First-principles data

PET-MAD-S 1.6 (machine-learned potential) run on PbSeSnTe (No. 160) finished: V/N = 31.3 Å³/atom
HSE06 run on Mg-Co compound MgCo₅ (No. 189) (remark: doubtful: the run may have ended in a false, metastable or unconverged electronic or spin state) finished: lowest optical phonon frequency at Γ (imaginary shown as negative) = -667.7 cm⁻¹
r2SCAN run on Ta-Ru compound Ta₅Ru (No. 12), +1.5% uniaxial strain along [010] finished: longest Ta bond length in the first coordination shell = 3.296 Å, mean transverse strain ε_trans = -0.504 %
r2SCAN run on molybdenum cobalt boride Mo₂CoB₂ (No. 71) finished: cell parameter a = 3.155 Å, unit cell dimension b = 4.538 Å, c-axis lattice parameter = 7.078 Å, ρ = 8.930 g/cm^3, avg. NN distance rNN = 2.087 Å [observed: a = 3.166, b = 4.568, c = 7.091 Å (powder XRD, on the paper's own axes)]
r2SCAN+SOC run on C₄NbSi₂W (No. 156) finished: density of electronic states g(E) within roughly 0.2 eV on either side of the Fermi level = 0.333 states/eV per atom
PET-OMat-S (machine-learned potential) run on Ag-In-Sn compound AgInSn (No. 8) finished: K0 = 47 GPa
DSH run on O₆SSnSr (No. 149) finished: calculated energy gap = 6.60 eV
r2SCAN run on Ti6CN5 (P-3m1) finished: intrinsic resistivity at 300 K = 20.4 μΩ cm
PET-OMAD-S (machine-learned potential) run on SrAg2Ga (R-3m) (remark: without LO-TO splitting) finished: highest Γ-point phonon frequency = 171 cm⁻¹
PBEsol run on In3Ga3NAs5 (Pmm2) finished: V/N = 23.0 Å³/atom
HSE06 run on calcium peroxide (No. 205) finished: calculated energy gap = 5.55 eV
DD-RSH-CAM run on 2H-CuAlO2 (P63/mmc), -3% uniaxial strain along [1-100] finished: calculated energy gap = 4.25 eV